Rb3Tl3Cl2Br4 [Cm]
functional: HSE06 hybrid DFT
volume: 38.7 Å3/atom

In1 Mg2 Pt2 Zn1 [P$\bar{4}$m2, tetragonal]
functional: PBEsol+SOC
remark: doubtful
electronic density of states near the Fermi level (within about 0.4 eV): 0.397 states/eV per atom

Au1 O2 Rh1 [P6$_3$/mmc, hexagonal]
functional: r²SCAN+D3(BJ)
orientationally averaged effective hole mass (harmonic average): 4.076 m_e

Hg1 Mg1 O2 [C2/c, monoclinic]
functional: DFT (PBEsol)
theoretical E$_g$: 1.98 eV

Rb2NaInF6 [Fm-3m], Li substituting for Na, 1 in 4
functional: HSE06 hybrid DFT
theoretical largest spacing between adjacent energy levels near the Fermi level: 7.702 eV
theoretical E$_{LUMO}$ − E$_{HOMO}$: 7.702 eV

Mg2 Mo1 Pd9 [P4/mmm, tetragonal], Cd dopant on a Mg site, 1 in every 8 substituted
functional: DFT (PBEsol)
electronic density of states near the Fermi level (within about 0.4 eV): 0.783 states/eV per atom

Li2RuBr6 [P-31m], sheet, 2 layers
functional: r²SCAN+D3(BJ)-ATM
total magnetic moment per atom: 0.22 Bohr magnetons per atom

In1 Ni2 Pd1 Sb1 [P3m1, trigonal], neutral antisite Ni on the Pd sublattice, 30 atoms/cell
functional: r2SCAN meta-GGA
mean outward relaxation of the nearest neighbours around the defect: -0.049 Å
largest displacement of a host atom: 0.090 Å

Ru1 Ta6 W5 [Immm, orthorhombic], neutral H interstitial, 24-atom simulation cell, with respect to the elemental phases
functional: r2SCAN meta-GGA
energy of formation: 0.10 eV

O6 Ru2 Sr1 [P6$_3$/mcm, hexagonal]
functional: DFT (PBEsol)
volume: 13.5 Å3/atom

Hf5Pt3 [P63/mcm], neutral Hf vacancy (8-fold site), 32-atom cell
functional: HSE06 hybrid DFT
electronic density of states near the Fermi level (within about 0.4 eV): 0.526 states/eV per atom

Lu1 Pt1 Sn1(10$\bar{1}$0) [P$\bar{6}$2m, hexagonal], 12.8 Å thin film
functional: HISS
WF: 3.53 eV

Ca1 Cl6 Cs1 Sb1(11$\bar{2}$0) [P312, trigonal], 14.0 Å thin film
functional: DFT (PBEsol)
IP: 6.70 eV

Cu1 La2 O4 [Cmce, orthorhombic], Al dopant on a Cu site, 1 in every 4 substituted
functional: r²SCAN+SOC
electronic density of states near the Fermi level (within about 0.4 eV): 0.088 states/eV per atom

Al2 As1 In3 N2 P2 [Pm, monoclinic]
functional: PET-OMAD-S (machine-learned potential)
volume: 19.4 Å3/atom

A15 V$_3$Au, Li dopant on an Au site, 1 in every 8 substituted
functional: DFT (PBEsol)
electronic density of states near the Fermi level (within about 0.4 eV): 1.329 states/eV per atom

Cu1 Ga1 Rh1 Ta1(110) [F$\bar{4}$3m, cubic], 6.5 Å thin film
functional: r2SCAN meta-GGA
mean NN distance: 2.547 Å
geometric slab thickness excluding atomic radii: 4.832 Å
shortest interatomic contact: 2.478 Å

Cd1 Na2 S1 Te1(11$\bar{2}$0) [P3m1, trigonal], 9.1 Å thin film
functional: HSE06 hybrid DFT
theoretical direct gap E$_g$,dir: 2.611 eV

In2TeS [Pmn21], (110) surface, 6.3 Å film
functional: AM05
remark: doubtful: it includes the strain energy of another functional's geometry
surface energy per unit area: 0.08 J m⁻²

Al5 Cu1 Ta2 [P4/mmm, tetragonal], Au dopant on a Cu site, 1 in every 4 substituted
functional: HSE06 hybrid DFT
remark: doubtful: it includes the strain energy of another functional's geometry
ΔE$_{sub}$: 0.31 eV

Pd5 Pt1 Zr2 [Pbam, orthorhombic], neutral Zr vacancy, 32-atom simulation cell, with respect to the elemental phases
functional: PET-OMAD-S (machine-learned potential)
energy of formation: 3.75 eV

F5 Fr2 O1 V1 [I4mm, tetragonal], N dopant on an O site, 1 in every 4 substituted
functional: GAM
remark: doubtful: the run may have ended in a false, metastable or unconverged electronic or spin state
theoretical largest spacing between adjacent energy levels near the Fermi level: 1.255 eV
theoretical E$_{LUMO}$ − E$_{HOMO}$: 0.000 eV

Cd5 Hg2 Te7 [Cm, monoclinic], neutral antisite Hg on the Te sublattice (site 6 of 7), 42 atoms/cell
functional: r2SCAN meta-GGA
mean outward relaxation of the nearest neighbours around the defect: 0.042 Å
largest displacement of a host atom: 0.138 Å

N3 V4(100) [I4/mmm, tetragonal], 6.1 Å thin film
functional: HISS
theoretical E$_g$: 0.00 eV

Mg1 O6 Ta2 [P4$_2$/mnm, tetragonal], Ag dopant on a Mg site, 1 in every 4 substituted
functional: r2SCAN meta-GGA
a: 4.749 Å
lattice constant c: 9.282 Å
average nearest-neighbor distance at the 6-coordinate dopant site: 2.237 Å
volume change per atom: 2.038 %

Be1 Ge1 Te4 Tl2(001) [I$\bar{4}$2m, tetragonal], 16.4 Å thin film
functional: r²SCAN+SOC
remark: doubtful: it includes the strain energy of another functional's geometry
surface energy per unit area: 0.52 J m⁻²

EuBi2O4Cl [P4/mmm], neutral Eu vacancy, 32-atom cell
functional: DFT (PBEsol)
mean outward relaxation of the nearest neighbours around the defect: 0.139 Å
largest displacement of a host atom: 0.143 Å

Ca3 O12 Sn4 Sr1 [Pm, monoclinic], Al dopant on a Sn site (site 2 of 2), 1 in every 8 substituted
functional: DFT (PBEsol)
ΔE$_{sub}$: -0.98 eV

Cd2 Hg1 S2 Te1(010) [Imm2, orthorhombic], 12.9 Å thin film
functional: HSE06 hybrid DFT
IP: 5.50 eV

Bi1 Mg3 Y4(11$\bar{2}$0) [R$\bar{3}$m, rhombohedral], 13.3 Å thin film
functional: r2SCAN meta-GGA
mean NN distance: 3.202 Å
geometric slab thickness excluding atomic radii: 11.27 Å
shortest interatomic contact: 3.110 Å

Er1 Pt1 [Pnma, orthorhombic]
functional: DFT (PBEsol)
electronic density of states near the Fermi level (within about 0.2 eV): 3.573 states/eV per atom
spin polarisation near the Fermi level: -88.31 %
maximum spin magnetic moment on a single atom: 2.592 μ_B
experimental value: ordered moment 8.1 μB (polycrystal, for Er, 4.2 K, neutron diffraction)

rhombohedral double perovskite Ba$_2$BiTaO$_6$, Zr dopant on a Ta site, 1 in every 4 substituted
functional: HSE06 hybrid DFT
remark: doubtful
cell spin magnetic moment: 0.250 μ_B
maximum spin magnetic moment on a single atom: 0.023 μ_B